1. InLi2BS4 (Ama2, orthorhombic): GGA-PBEsol volume 18.5 Å³ per atom
2. Al4In2CdLa (P4/mmm, tetragonal), uniaxial [110] strain of +3%: mBEEF volume 23.2 Å³ per atom
3. V2TiSi2C5 (P3m1): PET-MAD-S 1.6 (machine-learned potential) volume 11.3 Å³ per atom
4. Mg2MoN3 (C2/c): SOGGA volume 11.6 Å³ per atom
5. Al10Ru2NbTaTi2 (I4/mmm, tetragonal): GAM volume 15.2 Å³ per atom
6. D022 Al3V (I4/mmm, tetragonal), +1% isotropic strain within the (110) plane: r2SCAN meta-GGA volume 14.7 Å³ per atom
7. Ba3LaZn4 (P4/mmm): PET-OMat-S (machine-learned potential) volume 32.6 Å³ per atom
8. Ti5TaC4 (P3m1, trigonal): r2SCAN meta-GGA volume 12.4 Å³ per atom
9. LuAgS2 (I41md): r2SCAN meta-GGA volume 21.0 Å³ per atom
10. LiRb2AsF6 (Fm-3m, cubic), uniaxial [001] strain of -2.4%: PET-OMat-S+D3(BJ) (machine-learned potential) volume 14.8 Å³ per atom
11. Au2Nb3 (I4/mmm, tetragonal): PET-MAD-S 1.6 (machine-learned potential) volume 17.8 Å³ per atom [measured: volume = 17.34 Å³/atom (diffraction)]
12. C16H8F6O6S2 (P-1, triclinic), P = 3 GPa: PET-OMAD-S+D3(BJ) (machine-learned potential) volume 9.5 Å³ per atom [measured: C16H8F6O6S2 (P-1) at ambient pressure: volume = 11.34 Å³/atom (100 K, diffraction)]
13. PdPt2La3Mg3 (P-62m, hexagonal): PET-OMat-S (machine-learned potential) volume 23.9 Å³ per atom
14. CsCl-type CdO, P = 6 GPa: PET-OMAD-S (machine-learned potential) volume 11.6 Å³ per atom [measured: CdO (Fm-3m) at ambient pressure: volume = 12.95 Å³/atom (diffraction)]
15. In6PBi2Sb3 (Cm, monoclinic): HSE06 hybrid DFT volume 34.4 Å³ per atom
16. CrB-type ScSi (Cmcm, orthorhombic), +1% isotropic strain within the (100) plane: WC volume 18.0 Å³ per atom
17. AlLaO3 (P3m1, trigonal): GGA-PBEsol volume 13.0 Å³ per atom [measured: AlLaO3 (Pm-3m): volume = 11.11 Å³/atom (diffraction)]
18. KCsS (Pnma, orthorhombic): GGA-PBEsol volume 33.7 Å³ per atom
19. Si2H8N2 (P2_1/c, monoclinic): MACE-MPA-0+D3(BJ) (machine-learned potential) volume 10.5 Å³ per atom
20. In3AlP3As (P3m1), -1.5% biaxial strain in the (0001) plane: r2SCAN meta-GGA volume 24.4 Å³ per atom
21. In4SbAs3Si4S4 (R3m): PET-OMat-S (machine-learned potential) volume 25.8 Å³ per atom
22. TiSiO4 (P21): SevenNet-0 (machine-learned potential) volume 18.7 Å³ per atom
23. GaCu2Ca (R-3m, rhombohedral): r2SCAN+D4 volume 18.6 Å³ per atom
24. Mg3Hg2Se5 (R3m, rhombohedral): SevenNet-0 (machine-learned potential) volume 28.5 Å³ per atom